Within GGA-PBE, AlAgPtCo (space group P4mm, No. 99) (remark: without LO-TO splitting) is found to have a top zone-centre optical mode of 271 cm⁻¹. B1 silver chloride was studied in GGA-PBEsol (remark: without LO-TO splitting), where its top zone-centre optical mode equals 117 cm⁻¹. Experiment gives it a highest zone-centre phonon of 119 cm⁻¹ (25 K, far-infrared reflection). gamma-molybdenum monocarbide (space group P-6m2, No. 187) was studied in GGA-PBE (remark: without LO-TO splitting), where its top zone-centre optical mode equals 592 cm⁻¹. Ga<sub>7</sub>P<sub>4</sub>As<sub>3</sub> (space group Cm, No. 8) was studied in GFN1-xTB (tight binding) (remark: without LO-TO splitting), where its top zone-centre optical mode equals 331 cm⁻¹.